First-principles data

NiVSb2 (space group P63/mmc) by MACE-MPA-0 (machine-learned potential) (remark: without LO-TO splitting) → highest zone-center phonon 195 cm-1
Cu5AgNi2 (space group I4/mmm) by EAM (force field) (remark: without LO-TO splitting) → highest zone-center phonon 266 cm-1
Th4N2As2SO (space group C222) by MACE-MPA-0 (machine-learned potential) (remark: without LO-TO splitting) → highest zone-center phonon 503 cm-1
PtPd5 (space group P-62m) by EAM (force field) (remark: without LO-TO splitting) → highest zone-center phonon 204 cm-1
NbV4Au5 (space group P4/mmm) by PET-OMat-S (machine-learned potential) (remark: without LO-TO splitting) → highest zone-center phonon 210 cm-1
CsAlS2 (space group C2/c) by DFT-PBEsol (remark: without LO-TO splitting) → highest zone-center phonon 519 cm-1
PbMg2Se2Te (space group Immm) by PET-OMAD-S (machine-learned potential) (remark: without LO-TO splitting) → highest zone-center phonon 242 cm-1
InGa4P5 (space group Cm) by MACE-MPA-0 (machine-learned potential) (remark: without LO-TO splitting) → highest zone-center phonon 356 cm-1
In3P2As (space group I-4m2) by DFT-PBEsol (remark: without LO-TO splitting) → highest zone-center phonon 315 cm-1
RuNi2Cu5 (space group C2/m) by MACE-MPA-0 (machine-learned potential) (remark: without LO-TO splitting) → highest zone-center phonon 244 cm-1
CClN (space group Pmmn), at 3 GPa by HSE06+D3 (remark: without LO-TO splitting) → highest zone-center phonon 2364 cm-1 [lab value: CClN (Pmmn) at ambient pressure: highest zone-centre phonon 2210 cm⁻¹ (polycrystal, 78 K, Raman)]
MgYAu2 (space group Amm2) by WC (remark: doubtful: it relaxed to a cell whose proportions differ from the given one's by over 8%; without LO-TO splitting) → highest zone-center phonon 213 cm-1